Simulation summary

Al6PdGe2 (P31m, #157), neutral Al-site vacancy (V_Al) (12-fold site), 27-atom supercell, referenced to the pure elements / r²SCAN / formation energy 0.07 eV
HgCd2Se2Te (P3m1, #156) / GGA-PBEsol / formation energy -0.40 eV per atom
Pt7ScCa2P3 (I-4m2, #119) / vdW-DF2 / density of states within about 0.4 eV of the Fermi level 0.326 states/eV per atom
Ag2Cu5 (I4/mmm) / EAM (force field) / bulk modulus 138 GPa
SnTaHfS6 (P3m1, #156), neutral S-site vacancy (V_S) (site 5 of 6), 36-atom supercell / vdW-DF-cx / density of states within about 0.4 eV of the Fermi level 0.188 states/eV per atom
InAu2PdCo (P3m1, #156), Mg-for-In substitution (Mg_In), 1/6 substitution / PET-OMat-S (machine-learned potential) / substitution energy -0.52 eV
tetragonal YNbO4 (I41/a), (101) surface, 14.0 Å film / vdW-DF2 / electron affinity 2.34 eV
Cu2CdGeS3Se (Cm), (010) surface, 3.9 Å film / r²SCAN / calculated smallest direct gap 2.092 eV
Pb2Th2IBr11 (P1, #1) / r²SCAN / density 5.112 g/cm³ / mean distance to the nearest neighbour 2.885 Å / lattice constant a 7.213 Å / lattice constant b 7.224 Å / lattice constant c 13.50 Å / mean distance from I to its 2 nearest neighbours 3.129 Å
WSSe (Pnnm), sheet, 3 layers / mTASK / calculated smallest direct gap 1.874 eV [lab value: WSSe (alloy, P63/mmc): optical gap 1.77 eV (1 layer, micro-photoluminescence peak)]
CuRhCoMo (I-4m2, #119) / RPA@r²SCAN / energy of mixing from MoRh2Cu and MoCo2Cu in the I4/mmm structure 9.292 meV/atom
Cu3Ag (P4/mmm, #123), (110) surface plane, 7.6 Å thick / BEEF-vdW (remark: doubtful) / density of states within about 0.2 eV of the Fermi level 0.343 states/eV per atom
Sn4Ag2Au (C2/m, #12), (001) surface plane, 11.0 Å thick / r²SCAN / work function 4.13 eV
beta-dichromium nitride (P-31m, #162), B-for-N substitution (B_N) (site 1 of 2), doped with 16.7% boron / BEEF-vdW / density of states within about 0.4 eV of the Fermi level 1.181 states/eV per atom
Zn4CdMgP4 (C2/m, #12) / PET-OMat-S (machine-learned potential) / volume 18.2 Å³ per atom
Cu2SrGeS4 (P3221, #154), neutral S-site vacancy (V_S) (site 2 of 2), 24-atom supercell, referenced to the pure elements / r²SCAN / formation energy 2.26 eV
K2TlAgH4 (Imm2) / r²SCAN / mean electron effective mass 0.47 electron masses
AlPtCoIr (P4mm, #99), (110) surface plane, 3.9 Å thick / HSE / density of states within about 0.2 eV of the Fermi level 0.346 states/eV per atom / largest spin moment on one atom 2.233 μB
RhYMg (P-62m, #189) / GGA-PBEsol / lowest optical phonon at the zone centre (negative if imaginary) 94.45 cm⁻¹
Al8Au (I4/mmm, #139), (001) surface plane, 8.0 Å thick / WC / work function 4.42 eV
CuN3C3H4Cl (P-1, #2), neutral native C interstitial (C_i), 24-atom supercell / PBEsol+SOC (remark: doubtful: differences from other cells or methods may come from unequal k-meshes, smearings or other settings) / largest spin moment on one atom 0.689 μB
CuRhCa3 (Pmmn, #59), (001) surface plane, 12.9 Å thick / SOGGA (remark: doubtful: it includes the strain energy of another functional's geometry) / surface energy 0.67 J/m²
In3GaAs3Sb (P1), neutral Ga interstitial, 32-atom cell, from the pure elements / r²SCAN / formation energy 2.08 eV
Ni6LaSi4 (P-6m2, #187), neutral Si-site vacancy (V_Si) (9-fold site), 33-atom supercell, referenced to the pure elements / MACE-MPA-0 (machine-learned potential) / formation energy 3.39 eV